Simulation summary

| formula | symmetry | case | theory | remark | result | experiment |
|---|---|---|---|---|---|---|
| TiRh4Al5 | P4/mmm, #123 | neutral missing Al atom (site 2 of 3), cell size N_atoms = 40 | GGA-PBEsol | - | electronic density of states near the Fermi level (within about 0.4 eV) 0.379 states/eV per atom | - |
| Sc4RhPd2Ga | R-3m, #166 | In incorporated on the Ga sublattice, substituted fraction x = 1/4 | r2SCAN+SOC | - | electronic density of states near the Fermi level (within about 0.4 eV) 0.559 states/eV per atom | - |
| BaCuO4 | P-1 | - | r²SCAN | - | unit-cell edge length a 4.740 angstrom; b 6.074 angstrom; unit-cell parameter c 6.122 angstrom; density ρ 5.127 g/cm3; average nearest-neighbour interatomic distance 1.763 angstrom; minimum nearest-neighbour distance 1.296 angstrom | - |
| MoAl2 | Cmcm, #63 | - | GGA-PBEsol | - | enthalpy of formation -0.3 eV atom⁻¹ | - |
| Ti6RhCu | Fmmm, #69 | Ag incorporated on the Cu sublattice, substituted fraction x = 1/4 | optB88-vdW | - | electronic density of states near the Fermi level (within about 0.4 eV) 1.064 states/eV per atom | - |
| Sr3PdP4 | Immm, #71 | - | HSE | - | electronic density of states near the Fermi level (within about 0.2 eV) 0.072 states/eV per atom | - |
| PbHg3Te4 | P-43m, #215 | Sb incorporated on the Pb sublattice, substituted fraction x = 1/4 | SG4 | doubtful | substitution energy E_sub 0.8 eV | - |
| Mg2NbPd3 | P4/mmm, #123 | - | PET-MAD-S 1.6 (machine-learned potential) | - | enthalpy of formation -0.6 eV atom⁻¹ | - |
| CdTe | P42/mnm | (101) surface, 11.9 Å film | vdW-DF-cx | - | ionisation energy 5.3 eV | CdTe (phase not stated): ionisation energy = 5.78 eV (photothreshold) |
| SrRu2O6 | P63/mcm | - | r²SCAN | without LO-TO splitting | highest phonon wavenumber at q = 0 (without LO–TO splitting) 663 cm^-1 | SrRu2O6 (layered hexagonal, Ru honeycomb, P-31m): highest zone-centre phonon = 632.5 cm⁻¹ (powder, 300 K, polarized Raman) |
| Mg2Rh | I4/mcm, #140 | Li incorporated on the Mg sublattice, substituted fraction x = 1/16 | HSE | - | substitution energy E_sub 0.8 eV | - |
| In3NP2 | Imm2, #44 | Se incorporated on the P sublattice, substituted fraction x = 1/10 | MACE-MPA-0+D3(BJ) (machine-learned potential) | - | substitution energy E_sub -0.6 eV | - |
| LiSr3IrO6 | R-3c, #167 | Fe incorporated on the Ir sublattice, substituted fraction x = 1/4 | GGA-PBEsol | - | electronic density of states near the Fermi level (within about 0.4 eV) 0.358 states/eV per atom; spin polarisation near the Fermi level -57.10 %; cell spin magnetic moment 8.998 μ_B; largest single-site spin moment (m_max) 2.119 μ_B | - |
| C15 TiCo2 | Fd-3m | Al substituting for Ti, 1 in 8 | MS1 | doubtful: it includes the strain energy of another functional's geometry | substitution energy E_sub 0.2 eV | - |
| Sr2HfPtO6 | C2/m | neutral Pt-on-Sr antisite, 30-atom cell | PBE0+SOC | - | theoretical width of the largest electronic gap close to EF 2.886 eV; theoretical gap between the highest occupied and lowest unoccupied levels 2.886 eV | - |
| Cs2MoF6 | P-3m1, #164 | Rb incorporated on the Cs sublattice, substituted fraction x = 1/6 | GGA-PBEsol | - | substitution energy E_sub 0.1 eV | - |